First-principles data

crystal	symmetry	case	method	remark	result	experimental value
ZnO	F-43m, no. 216	-	revPBE	-	mean atomic volume 13 Å^3/atom	ZnO (P63mc): volume = 11.90 Å³/atom (293 K, diffraction)
Ta5MoN6	P-6m2, no. 187	+2.4% isotropic strain within the (0001) plane	SCAN	-	density of electronic states g(E) within roughly 0.4 eV on either side of the Fermi level 0.155 states/eV per atom	-
Pb7S4Se3	R3m	-	DFT-LDA	-	mean atomic volume 27 Å^3/atom	-
Ba2ZrTiO6	Pmm2	-	DFT (PBEsol)	-	calculated band-gap energy 2.3 eV	Ba2ZrTiO6 (alloy, Pm-3m): band gap = 3.3 eV (diffuse reflectance)
Ga5P3As2	R3m, no. 160	-	SevenNet-l3i5 (machine-learned potential)	-	polycrystalline shear modulus in the Voigt-Reuss-Hill approximation 35.24 GPa; polycrystalline Young's modulus (Hill) 89.72 GPa; elastic stiffness constant C11 121.3 GPa; elastic stiffness constant C12 44.98 GPa; elastic stiffness constant C13 34.09 GPa; elastic stiffness constant C33 124.2 GPa	-
FeNi	P-6m2	-	DFT (PBE)	-	net magnetic moment μ 1.6 Bohr magnetons per atom	Fe0.5Ni0.5 (alloy, Fm-3m): saturation moment per atom = 1.69 μB (experimental value quoted from Swartzendruber et al.)
Al3PAs2	P3m1, no. 156	-	DFT (PBEsol)	-	mean atomic volume 22 Å^3/atom	-
B2 YZn	-	+1% isotropic strain within the (111) plane	DFT-LDA	-	mean atomic volume 21 Å^3/atom	unstrained YZn (Pm-3m): volume = 22.56 Å³/atom (diffraction)
GeSi4C	P3m1, no. 156	+2% (0001) biaxial strain, out-of-plane dimension fixed	GFN1-xTB (tight binding)	-	density of electronic states g(E) within roughly 0.2 eV on either side of the Fermi level 0.032 states/eV per atom; strain energy 9.062 meV per atom; ⟨σ_∥⟩ (tension positive) 4.216 GPa	-
SrCaSn2O6	P4/mmm	-	vdW-DF-cx	-	effective mass of electrons 0.17 m0	-
TiNbO4	I-4m2, no. 119	-1.2% isotropic strain within the (001) plane	rSCAN	-	net magnetic moment μ 0.1 Bohr magnetons per atom	-
SnGeSiN4	I212121, no. 24	-	DFT (PBEsol)	-	calculated band-gap energy 1.6 eV	-
ScTaV2Re2	Imm2	at 4 GPa	WC	-	density of electronic states g(E) within roughly 0.2 eV on either side of the Fermi level 0.458 states/eV per atom	-
YSc4InN6	Cm	-	PET-OMat-S (machine-learned potential)	-	bulk modulus B_0 179 GPa	-
AuAg3	Pm-3m, no. 221	at the lattice parameters of AuZn3	LAK	doubtful	average band velocity magnitude at E_F 12.07 10⁵ m/s	-
InAl2Sb3	I-4m2, no. 119	-	PET-MAD-S 1.6+D3(BJ) (machine-learned potential)	-	mean atomic volume 31 Å^3/atom	-